Simulation summary

Q: What does revPBE+D3(BJ) give for a bismuth-for-silicon substitution (Bi(Si)) in cristobalite SiO2 (space group P41212) (1-in-8 replacement)?
A: The computed largest spacing between adjacent energy levels near the Fermi level is 4.150 eV and the computed HOMO-LUMO energy gap ΔEHL is 0.514 eV.
Experiment gives undoped SiO2 (phase not stated) a band gap of 9.0 eV (300 K).

Task: estimate the DFT (PBEsol) result for the (110) orthorhombic Fe2CoNiB2 surface (space group Fmm2) (5.4 Å thick film) (remark: doubtful: it includes the strain energy of another functional's geometry).
Answer: surface energy γ 3.1 J/m^2

Q: What does DFT (PBEsol) give for the (110) orthorhombic TaMoCo2 surface (space group Pmmm) (6.5 Å thick film)?
A: The surface energy γ is 2.8 J/m^2.

Q: What does r2SCAN+rVV10 give for neutral antisite magnesium on the platinum sublattice (Mg(Pt)) in rhombohedral Li2Mg4PtNi (space group R-3m) (supercell of 32 atoms)?
A: The density of electronic states g(E) within roughly 0.4 eV on either side of the Fermi level is 0.389 states/eV per atom.

Task: estimate the SevenNet-0 (machine-learned potential) result for a rubidium-for-barium substitution (Rb(Ba)) in cubic BaSnO3 (space group Pm-3m) (1-in-7 replacement).
Answer: ΔE_sub 4.1 eV

Q: What does DFT-LDA give for a bismuth-for-molybdenum substitution (Bi(Mo)) in trigonal WMoS4 (space group P-3m1) (1-in-8 replacement)?
A: The computed HOMO-LUMO energy gap ΔEHL is 0.000 eV.

Q: What does PET-OMat-S+D3(BJ) (machine-learned potential) give for monoclinic MgCdI4 (space group C2/m)?
A: The atomic volume is 35 Å^3/atom.

Q: What does r2SCAN meta-GGA give for orthorhombic CrAs?
A: The density of electronic states g(E) within roughly 0.2 eV on either side of the Fermi level is 0.335 states/eV per atom, the DOS spin polarization near EF is -12.81 % and the largest single-site spin moment (m_max) is 2.786 μ_B.
In the lab, it shows an ordered moment of 1.7 μB (for Cr, by neutron diffraction).

Task: estimate the DFT-LDA result for the (100) surface of WGeSi (space group Cmcm) (4.6 Å film) (remark: doubtful: it includes the strain energy of another functional's geometry).
Answer: surface energy γ 2.2 J/m^2

Q: What does LAK give for the (0001) corundum-type In2O3 surface (space group R-3c) (7.3 Å thick film)?
A: The ionization potential (IP) is 6.8 eV.
When In2O3 (Ia-3) is measured, the ionisation energy is 8.15 eV.

Q: What does r2SCAN meta-GGA give for orthorhombic MgCdZn2Te4 (space group Pmm2)?
A: The atomic volume is 31 Å^3/atom.

Task: estimate the DFT (PBE) result for tetragonal NbRu2Al (space group P4/mmm).
Answer: density of electronic states g(E) within roughly 0.2 eV on either side of the Fermi level 0.294 states/eV per atom and ⟨vF⟩ 4.596 10⁵ m/s